CoTi [No. 221], on the lattice of CoAl
functional: DFT (r2SCAN)
electronic DOS in a window of about ±0.2 eV centered on the Fermi energy: 0.598 states/eV per atom
Fermi velocity averaged over the Fermi surface: 4.711 10⁵ m/s
spin polarisation in the vicinity of the Fermi level: 67.76 %

SnSi3 [P3m1]
functional: DFT (PBEsol)
bulk modulus: 74 GPa

InGa2N3 [P3m1], +2% biaxial strain in the (0001) plane
functional: DFT (PBEsol)
volume per atom: 13.1 Å^3/atom

CdZnSSe [No. 156]
functional: DFT (PBEsol)
volume per atom: 23.8 Å^3/atom

Mg2CdZnSe4 [No. 6], +2% uniaxial strain along [100]
functional: DFT (PBE)
minimum optical phonon frequency ω_min at the Γ point (imaginary modes negative): 43.09 1/cm

scandium aluminate (ScAlO3) [No. 161], at 7.5 GPa
functional: rigid-ion Morse (force field)
volume per atom: 9.7 Å^3/atom
lab value: ScAlO3 (Pnma) at ambient pressure: volume = 9.30 Å³/atom (283 K, diffraction)

In3P2As [No. 8], Cm order with 44% unlike pairs
functional: PBEsol+D3
theoretical bandgap energy: 0.35 eV

zinc-blende InAs [F-43m], +2% biaxial strain in the (001) plane
functional: DFT (PBE)
remark: without LO-TO splitting
top zone-centre optical mode: 197 1/cm
lab value: unstrained InAs (F-43m): highest zone-centre phonon = 214.8 cm⁻¹

RhCo3 [No. 65], +3% shear strain between [001] and [010]
functional: DFT (PBE)
magnetic moment per atom: 1.45 μB/atom

CuAu-ordered AlGaAs2 [P-4m2]
functional: hybrid DFT (HSE06)
theoretical bandgap energy: 1.52 eV

TaWTe4 [No. 187]
functional: optB88-vdW
volume per atom: 27.3 Å^3/atom

PbTiO3 [P4mm], +1.2% biaxial strain in the (001) plane
functional: vdW-DF-C09
minimum optical phonon frequency ω_min at the Γ point (imaginary modes negative): -99.13 1/cm

ScInN2 [No. 166], -3% uniaxial strain along [0001]
functional: revPBE
remark: doubtful: it includes the strain energy of another functional's geometry
E_strain: 23.09 meV atom⁻¹

manganese selenate (MnSeO4) [No. 63], spins ferromagnetic
functional: DFT (PBE)
magnetic moment per atom: 0.83 μB/atom

Mn5CuSe6 [R-3]
functional: MACE-MPA-0 (machine-learned potential)
remark: not the ground state
volume per atom: 19.7 Å^3/atom

Ta3SbO10 [No. 99]
functional: PET-OMat-S (machine-learned potential)
volume per atom: 19.1 Å^3/atom

CdHg2Se3 [P3m1]
functional: DFT (PBE)
volume per atom: 30.5 Å^3/atom

Ga5AsSb4 [No. 119], +2% biaxial strain in the (110) plane, other dimensions held
functional: DFT (PBE)
mean nearest-neighbour distance: 2.677 Å
d_min(Ga–first shell): 2.599 Å
maximum distance from Ga to its first-shell neighbors: 2.712 Å

Au2PbPSb [No. 38], +1.5% biaxial strain in the (001) plane
functional: DFT (PBE)
electronic DOS in a window of about ±0.2 eV centered on the Fermi energy: 0.420 states/eV per atom
E_strain: 3.528 meV atom⁻¹
mean in-plane normal stress in the tension-positive convention: 1.334 GPa

rock-salt HfN [Fm-3m], +3.6% biaxial strain in the (111) plane, other dimensions held
functional: SCAN
electronic DOS in a window of about ±0.2 eV centered on the Fermi energy: 0.313 states/eV per atom
Fermi velocity averaged over the Fermi surface: 10.53 10⁵ m/s

K2Ag4Co2O5 [No. 14]
functional: PBE+U
maximum spin magnetic moment on a single atom: 2.550 Bohr magnetons

PTeAsSe2, atomically thin sheet, +3% uniaxial strain in its plane, at right angles to a shortest lattice vector
functional: DFT (PBE)
E_strain: 1.450 meV atom⁻¹
uniaxial stress (tension positive): 0.429 N/m

wurtzite magnesia [No. 186]
functional: DFT (PBE)
Hill-averaged shear modulus GH: 47.96 GPa
polycrystalline Young's modulus (Hill): 126.3 GPa
energy relative to the rock-salt phase: 72.00 meV atom⁻¹
lab value: MgO (NaCl type, Fm-3m): Young's modulus = 310 GPa (polycrystal); MgO (rock salt, Fm-3m): shear modulus = 130 GPa (293 K)

SiCO4 [No. 5], at 2.5 GPa
functional: DFT (PBEsol)
remark: doubtful
mh* (harmonic average over directions): 5.896 m_0

lithium iron(III) pyrophosphate (LiFeP2O7) [No. 4], no spin
functional: DFT (PBE)
volume per atom: 11.4 Å^3/atom
lab value: LiFeP2O7 (P21): volume = 11.51 Å³/atom (diffraction)

Co3FeSi4 [R3]
functional: DFT (PBEsol)
volume per atom: 10.6 Å^3/atom

RuIrNi [No. 107]
functional: DFT (LDA)
electronic DOS in a window of about ±0.2 eV centered on the Fermi energy: 1.308 states/eV per atom
Fermi velocity averaged over the Fermi surface: 3.648 10⁵ m/s

WMoTe4, atomically thin sheet, +6% uniaxial strain along a shortest lattice vector
functional: DFT (PBE)
lattice parameter a: 3.760 Å
unit-cell edge length b: 6.054 Å
mean nearest-neighbour distance: 2.717 Å
separation of the outermost nuclei along the surface normal: 3.555 Å
d_min(Te–first shell): 2.716 Å
maximum distance from Te to its first-shell neighbors: 2.765 Å

ErNi4Ag [No. 216]
functional: DFT (PBEsol)
volume per atom: 13.4 Å^3/atom

rubidium tin bromide (RbSnBr3) [No. 221], at 2 GPa
functional: PET-OMat-S (machine-learned potential)
Hill-averaged shear modulus GH: 9.97 GPa
polycrystalline Young's modulus (Hill): 26.69 GPa
C11: 62.67 GPa
C12: 9.90 GPa
C44: 4.48 GPa
Poisson's ratio (Voigt–Reuss–Hill average): 0.338

TaNbMo2P4 [No. 25]
functional: DFT (PBE)
electronic DOS in a window of about ±0.2 eV centered on the Fermi energy: 0.425 states/eV per atom

cubic perovskite BaFeO3, spins alternating (110) planes
functional: DFT (PBEsol)
crystallographic density Dx: 6.669 g/cm³
mean nearest-neighbour distance: 2.119 Å
lab value: BaFeO3 (perovskite type): density = 6.303 g/cm³ (X-ray cell volume)